First-principles data

We ran DFT-PBEsol on beta-tridymite SiO2 (shear strain of +0.75% between the [11-20] and [0001] directions) and found that its strain energy Es is 0.114 meV/atom and its shear stress is 0.329 GPa.

When Al3Ga4N4P3 (Imm2) (+1.5% uniaxial strain along [010]) is calculated with rev-vdW-DF2, the N(E) within ~0.4 eV of EF is 0.058 states/eV per atom, the strain energy Es is 1.792 meV/atom and the uniaxial stress σ (positive in tension) is 2.610 GPa.

When NbWGe2Si2 (C2/m) (-1.6% biaxial strain in the (001) plane) is calculated with DFT-PBEsol, the calculated energy gap is 0.0 eV.

We ran DFT-r2SCAN on Sc4FePd2Zn (R-3m) and found that its volume is 17 Å3/atom.

We ran LDA+U+SOC on UO2Br (Cmcm) (+1.6% uniaxial strain along [100]) and found that its largest atomic spin magnetic moment is 0.217 μ_B and its magnitude of the largest atomic orbital magnetic moment is 0.500 μ_B.

We ran DFT-PBEsol on La2BiSbO4Te2 (Amm2, no. 38) and found that its Hill shear modulus is 34.75 GPa, its modulus of elasticity (Hill average) is 89.99 GPa, its νH is 0.295, its polycrystalline longitudinal sound velocity is 3.950 km s⁻¹ and its polycrystalline transverse sound velocity is 2.131 km s⁻¹.

We ran DFT-HSE06 on O1-NiO2 (P-3m1, no. 164) (initially C2/m) and found that its calculated Eg^dir is 2.529 eV.

We ran HSE06+D3(BJ) on C4H9NO4Se (Pc, no. 7) (under 3 GPa) and found that its CBM effective mass is 1.80 m_0.

When C7H7NO2Se4 (P2_1/c, no. 14) is calculated with rVV10, the orientationally averaged effective hole mass (harmonic average) is 2.316 m_0, the Hill shear modulus is 7.97 GPa, the modulus of elasticity (Hill average) is 20.57 GPa and the νH is 0.291.

When Ba2Ru3O8 (C2/m, no. 12) is calculated with MACE-MPA-0 (machine-learned potential), the minimum optical phonon frequency ω_min at the Γ point (imaginary modes negative) is 85.90 cm-1.

We ran DFT-PBEsol on Ca2WO4 (I4/mmm, no. 139) and found that its enthalpy of formation is -2.5 eV per atom.

We ran LAK on MoTlF6 (Fm-3m) and found that its net spin moment is 0.1 Bohr magnetons per atom.

When B20 CoGe (P213) (+0.75% biaxial strain in the (111) plane) is calculated with DFT-r2SCAN, the a is 4.594 Å, the density is 9.015 g/cc, the mean distance to the closest neighbouring atom is 2.358 Å, the minimum first-shell distance around Co is 2.344 Å, the d_max from Co to its first coordination shell is 2.837 Å and the strain along the (111) plane normal is -0.513 %. In the lab, unstrained CoGe (FeSi type (B20), P213) shows a = 4.637 Å. In the lab, unstrained CoGe (Ni3Sn4 type, C2/m) shows a density of 8.24 g/cm³ (pycnometric).

When Zr4Cu3Ni5Sn4 (P-43m, no. 215) is calculated with optB88-vdW (remark: doubtful: it includes the strain energy of another functional's geometry), the enthalpy of formation is -0.4 eV per atom.

When Ca3GeO (Imma) (+2% uniaxial strain along [100]) is calculated with DFT-HSE06, the a is 6.799 Å, the lattice parameter b is 9.399 Å, the c-axis lattice parameter is 6.666 Å, the density is 3.257 g/cc, the mean distance to the closest neighbouring atom is 2.522 Å and the minimum first-shell distance around Ca is 2.361 Å. In experiments on Ca3GeO (Imma), a = 6.676, b = 9.441, c = 6.676 Å (single crystal, 100 K, single-crystal XRD, on the paper's own axes).

When CdS (Cmcm, no. 63) is calculated with vdW-DF-C09, the volume is 21 Å3/atom. Experimentally, CdS (F-43m) has a volume of 24.81 Å³/atom (diffraction).

We ran DFT-r2SCAN on ordered Ta1.5Nb0.5WAg (Pmm2, no. 25) and found that its density is 14.62 g/cc, its mean distance to the closest neighbouring atom is 2.788 Å, its a is 3.287 Å, its lattice parameter b is 6.577 Å, its c-axis lattice parameter is 6.408 Å and its ⟨d⟩ from the Ag site to its 8 NNs is 2.889 Å.

When W2RuPt (P4/mmm, no. 123) is calculated with WC (remark: doubtful), the N(E) within ~0.2 eV of EF is 0.488 states/eV per atom.

We ran DFT-PBEsol on Ta3W2Mo3 (Imm2, no. 44) and found that its volume is 16 Å3/atom.

When WPt4 (I4/m, no. 87) ((110) in-plane biaxial strain of +2.4%, no out-of-plane cell relaxation) is calculated with DFT-PBEsol, the N(E) within ~0.2 eV of EF is 0.909 states/eV per atom, the strain energy Es is 34.67 meV/atom and the mean in-plane stress (negative in compression) is 14.41 GPa.

We ran vdW-DF-cx on CaRuO4 (I4_1/amd, no. 141) and found that its net spin moment is 0.0 Bohr magnetons per atom.

When In4Al2PSb5 (P3m1, no. 156) is calculated with PET-OMAD-S (machine-learned potential), the enthalpy of formation is -0.1 eV per atom.

When Ag2Cu2O3 (I4_1/amd, no. 141) (under 9 GPa) is calculated with WC (remark: doubtful), the N(E) within ~0.4 eV of EF is 0.433 states/eV per atom and the largest atomic spin magnetic moment is 0.074 μ_B.

We ran HSE12 on UCo6Ge6 (P6/mmm, no. 191) (remark: doubtful: the cells may be in different spin or electronic states, so their differences needn't come from the stated change) and found that its N(E) within ~0.4 eV of EF is 0.260 states/eV per atom, its spin polarization near EF is 0.82 % and its largest atomic spin magnetic moment is 1.906 μ_B.